Computed values

compound	symmetry	system	functional	remark	result	experiment
MoRu₂Al	Fm3̄m, no. 225	on the lattice of MoCo2Al	PET-OMat-S (machine-learned potential)	-	longitudinal sound velocity vl (polycrystalline) 7.309 km s⁻¹; transverse acoustic velocity vT in polycrystalline form 3.391 km s⁻¹; ΘD (elastic) 486.8 K	-
PdNiSi	F4̄3m, no. 216	-	DFT (PBE)	without LO-TO splitting	highest optical phonon frequency at Γ 280 1/cm	-
W₂GeSi₃	Amm2, no. 38	-3% biaxial strain in the (100) plane	DFT (PBEsol)	-	maximum first-shell bond length around tungsten 2.648 Å; out-of-plane strain normal to (100) 1.098 %	-
In3GaAs4	R3m	-	DFT (PBEsol)	-	min. optical phonon freq. at Γ (imag. as negative) 35.35 1/cm	-
InGa₂PBi₂	I4̄m2, no. 119	+1.5% biaxial strain in the (001) plane	PET-OMAD-S (machine-learned potential)	-	V/N 29 Å³ per atom	-
ZrSnN2Cl2	-	sheet, +2% biaxial strain in its plane	CHGNet 0.3.0 (machine-learned potential)	-	E(ε) − E(0) 5.793 meV atom⁻¹; mean normal membrane stress (tension positive) 2.372 N/m	-
Sr₆SiGeO₂	Pmma, no. 51	+0.8% biaxial strain in the (001) plane	rVV10	-	theoretical VBM–CBM gap 0.2 eV	-
InGa₃N₃Sb	P3m1, no. 156	-	DFT-LDA	-	density of states within about 0.2 eV of the Fermi energy 0.127 states/eV per atom	-
Sr₂HfSnO₆	P4/mmm, no. 123	-	AM05	-	theoretical VBM–CBM gap 2.3 eV	-
Pr2MnRhO6	P21/c	-	PBE+U	-	unit cell dimension a 5.562 Å; cell length b 5.874 Å; unit cell dimension c 9.387 Å; β angle of the conventional unit cell 125.1 °	-
L10 TiGa	P4/mmm, no. 123	+1.2% uniaxial strain along [001]	DFT (r2SCAN)	-	theoretical VBM–CBM gap 0.0 eV	-
MnNi3Al2	P4/mmm	-1.5% uniaxial strain along [100]	DFT (PBEsol)	-	V/N 12 Å³ per atom	-
alpha-magnesium sulfate	-	+0.8% uniaxial strain along [010]	DFT (PBEsol)	-	V/N 11 Å³ per atom	unstrained MgSO4 (Cmcm): volume = 11.03 Å³/atom (300 K, diffraction)
rock-salt YSe	Fm-3m	at 2 GPa	vdW-DF-cx	-	density of states within about 0.2 eV of the Fermi energy 0.478 states/eV per atom; ⟨vF⟩ 8.805 10⁵ m/s	-
Cs2MoNaF6	Fm-3m	-1.2% biaxial strain in the (111) plane	DFT (PBEsol)	-	largest local magnetic moment (spin contribution) 2.505 μ_B	-
InGaPAs	Pm	+3% biaxial strain in the (100) plane	DFT (PBEsol)	-	E(ε) − E(0) 17.91 meV atom⁻¹; average in-plane normal stress (+ tensile, − compressive) 3.854 GPa	-